Calculated properties

crystal  symmetry  case  theory  remark  result  experiment
disilicon carbide (Si₂C)  Imm2  -  PBE  -  density of states within about 0.4 eV of the Fermi energy 0.136 states/eV per atom  -
LaCuO2  -  (11-20) film, about 8 Å thick, with Al for the outermost La  HSEsol  -  calculated min. direct gap 3.532 eV  -
HfZrSe2Te2  P-3m1  Ti substituting for Hf, 1 in 4  r2SCAN+rVV10  doubtful: it includes the strain energy of another functional's geometry  substitutional energy 0.43 eV  -
SiGe3As4O2  P1  -  PBE+D3  -  volume 21.2 Å³ per atom  -
BiCuSeO(100) slab  P4/nmm  4.0 Å film  PBE  -  surface energy γ 0.32 J/m²  -
rhombohedral germanium selenide  -  two-dimensional crystal, 1 layer  rev-vdW-DF2  -  ΔE_f -0.10 eV atom⁻¹  -
L12 NbIr₃(111) slab  -  6.8 Å film  PBE  -  work function 5.14 eV  -
TiMoN₂(10-10) slab  P-3m1  7.4 Å film  PET-OMAD-S (machine-learned potential)  -  surface energy γ 2.02 J/m²  -
wurtzite cadmium telluride(10-10) slab  -  4.0 Å film  PET-MAD-S 1.6 (machine-learned potential)  -  surface energy γ 0.22 J/m²  -
HfSn₂SiO₈  P-1  -  PBE  -  average distance between Hf and its 6 nearest neighbours 2.165 Å  -
NbSnSe₄  P-3m1  -  PBE+D3(BJ)  -  density of states within about 0.4 eV of the Fermi energy 0.342 states/eV per atom  -
In5As2Sb3  R3m  -  r2SCAN  doubtful  density of states within about 0.4 eV of the Fermi energy 0.036 states/eV per atom  -
demicheleite-(Cl) (bismuth sulfochloride)  -  -  PBE+D3(BJ)  -  ΔE_f -0.80 eV atom⁻¹  formation enthalpy = -208 kJ/mol (give or take 0.023, at 298 K, from decomposition pressures)
La3CuGeSe7  P63  P substituting for Se (site 1 of 3), 1 in 14  PBEsol  -  substitutional energy 1.98 eV  -
molybdenum disilicide (MoSi₂)  Fmmm  Mn dopant on a Mo site, under +0.75% of biaxial strain in the (110) plane, 1 in 9  LDA  doubtful: it includes the strain energy of another functional's geometry  substitutional energy 1.19 eV  -
HfMoN2O2  C2/m  -  r2SCAN  -  direction-averaged hole mass m_h (harmonic mean) 1.751 m₀  -